Calculated properties

Crystal  Space group  Case  measured  Theory  Result
M'-type YTaO$_{4}$  -  -  optical gap 5.1 eV (at an unstated temperature, from absorption and luminescence, on a powder)  DFT-PBE  calculated band gap 4.01 eV
Tm5V21B4  P6/mmm  -  -  DFT-PBE  energy of formation 0.02 eV per atom
LiBe$_{2}$SnGe  P4/nmm, no. 129  cell parameters taken from LiBe$_{2}$PbGe  -  DFT-PBEsol  calculated band gap 0.00 eV
ordered SrZr$_{0.5}$Ti$_{0.5}$O$_{3}$  I4/m, no. 87  external pressure of 4 GPa  -  DFT-PBE  volume 12.8 Å³ per atom